Simulation summary

formula  symmetry  case  measured  functional  remark  result
CuAu-I GaAlAs2  -  -  -  r2SCANh  -  formation enthalpy -0.6 eV/atom
monoclinic CuNb3O8  P21/c, monoclinic  -  volume 11.67 Å³/atom (diffraction)  r2SCAN  -  mean atomic volume 12 Å^3/atom
Mn3FeAs4  P-3m1  -  -  r2SCAN  -  formation enthalpy -0.3 eV/atom
orthorhombic SnGeO4  Cmmm, orthorhombic  temperature: 300  -  Boltzmann equation in PET-MAD, on a structure that the potential relaxed and DFT didn't  -  directionally averaged lattice contribution to the thermal conductivity at 300 K (MLFF + BTE) 32.12 W/(m K); maximum directional lattice thermal conductivity κ_lat at T = 300 K (BTE with MLIP force constants) 38.08 W/(m K); lattice thermal conductivity along the least conductive direction at 300 K (BTE, machine-learned potential) 24.80 W/(m K); κL,max/κL,min at 300 K (MLIP, BTE) 1.54; κL,avg (300 K, isotopically pure, BTE, MLIP) 33.45 W/(m K); mean ratio of phonon linewidth to phonon frequency at 300 K from the Boltzmann equation with MLIP force constants 1.06 %
orthorhombic BiScS3  Pnma, orthorhombic  gap: own, wavelength: 589, thickness: 500  -  r2SCAN  -  calculated energy of the absorption threshold above the fundamental gap 0.38 eV; calculated EP at the smallest direct gap 0.00 eV; refractive index at 589 nm 3.34; birefringence Δn at 589 nm 0.055
cubic Li11MgSi4  P-43m, cubic  -  -  r2SCAN  -  absolute reflectance anisotropy between polarizations at 633 nm 0 points; ⟨ε2^inter⟩ (λ = 800–2500 nm) 6.0; ⟨σ_abs⟩/V over the 700–1350 nm band for a small sphere in H₂O 29.6 μm² per μm³; ⟨σ_abs⟩/V over the 400–700 nm band for a small sphere in H₂O 6.2 μm² per μm³
PbTbF5  P3m1  -  -  r2SCAN  -  formation enthalpy -3.6 eV/atom
tetragonal MgHg2CdS4  I-42m, tetragonal  -  -  r2SCAN+rVV10  -  K0 62 GPa
tetragonal tetrapalladium sulfide  P-421c, tetragonal  (1 0 2) surface plane  -  r2SCAN  -  γ_surf 1.2 J m-2
orthorhombic B2Te2O9  Pnnn, orthorhombic  -  -  HSE06  -  formation enthalpy -1.4 eV/atom
monoclinic CuBe4O5  C2, monoclinic  -  -  HSE06, on the structure from r2SCAN+U  -  optical dielectric constant 3.54
orthorhombic CsAlSb4  Pnma, orthorhombic  temperature: 600, bands: hse06, carriers: electrons, doping: 19  -  perturbation theory (r2SCAN)  -  high-frequency dielectric constant used as input to AMSET 9.9
hexagonal ScBeSi  P63/mmc, hexagonal  spin-orbit: if heavy  -  r2SCAN  -  phonon-limited resistivity at 300 K along the most conductive direction (r2SCAN, with any spin-orbit correction) 13.08 μΩ-cm; maximum-to-minimum directional resistivity ratio from r2SCAN with any spin-orbit coupling correction 1.36; r2SCAN Ziman electron-phonon resistivity at 77 K, SOC-corrected where applicable 0.92 μΩ-cm; (1/ρ)(dρ/dT) of the phonon-limited resistivity at 300 K in r2SCAN with any SOC correction 0.432 % per K; Drude relaxation time at 300 K (r2SCAN, with any spin-orbit correction) 15.1 fs; plasma energy ħω_p calculated with r2SCAN, including any SOC shift 4.75 eV
monoclinic Sc2HfO5  C2/c, monoclinic  temperature: 300  -  r2SCAN  -  largest eigenvalue of κ_lat (r2SCAN, phonon BTE, T = 300 K) 9.56 W/(m K); isotopically pure average lattice thermal conductivity at 300 K (r2SCAN, BTE) 8.01 W/(m K); 4-phonon to total scattering rate ratio for heat-carrying modes (phonon BTE, r2SCAN, 300 K) 3.6 %; phonon mean free path at which the normalized cumulative κL reaches 0.5 (BTE with r2SCAN, T = 300 K) 55.8 nm; lattice thermal conductivity along the a axis at 300 K from the Boltzmann transport equation with r2SCAN 7.47 W/(m K); κL along b at 300 K (r2SCAN, phonon BTE) 7.06 W/(m K)
BaMg3GeN4  Cm  -  -  r2SCAN  -  D_calc 4.58 g/cm^3; energy above the lowest-energy combination of other phases 17 meV atom⁻¹; atomisation energy per atom 4.16 eV/atom
Sc3Ir  Cmcm  (001) surface  -  r2SCAN+rVV10  -  γ_surf 1.3 J m-2
tetragonal Sr7Ca4W2Re2O24  I41/a, tetragonal  (0 0 1) surface plane  -  r2SCAN  -  VBM depth below vacuum 4.0 eV
orthorhombic Be5Si2N6  Pmma, orthorhombic  -  -  HSE06  -  total magnetic moment per atom 0.0 Bohr magnetons per atom
trigonal CsLu4Ga3Hf2O15  P3, trigonal  (0001) surface plane  -  r2SCAN  may be polar  γ_surf 0.5 J m-2
rhombohedral Rb8AuIn11  R-3c, rhombohedral  temperature: 300  -  Boltzmann equation in r2SCAN  -  average κL (r2SCAN, 300 K) 0.19 W/(m K); lattice thermal conductivity along the least conductive direction at 300 K (BTE, r2SCAN) 0.18 W/(m K); ratio of largest to smallest principal lattice thermal conductivity at 300 K from the phonon Boltzmann equation at the r²SCAN level 1.10; r2SCAN Boltzmann-equation mean phonon linewidth relative to frequency at 300 K 7.89 %; relative coherence contribution to the lattice thermal conductivity at 300 K (BTE, r2SCAN) 45.84 %
hexagonal Os3AgB2  P-6m2, hexagonal  -  -  Meep, on r2SCAN+rVV10  -  image contrast of the mask's dense lines 96.1 %; mask-induced best-focus difference between two pitches 6.0 nm
tetragonal Zn2SnS4  I-4, tetragonal  -  -  r2SCAN  -  mean atomic volume 22 Å^3/atom
monoclinic niobium diphosphide  C2/m, monoclinic  (1 1 1) surface plane  -  r2SCAN  -  γ_surf 1.4 J m-2
zinc-blende magnesium selenide  -  -  -  r2SCAN  -  total magnetic moment per atom 0.0 Bohr magnetons per atom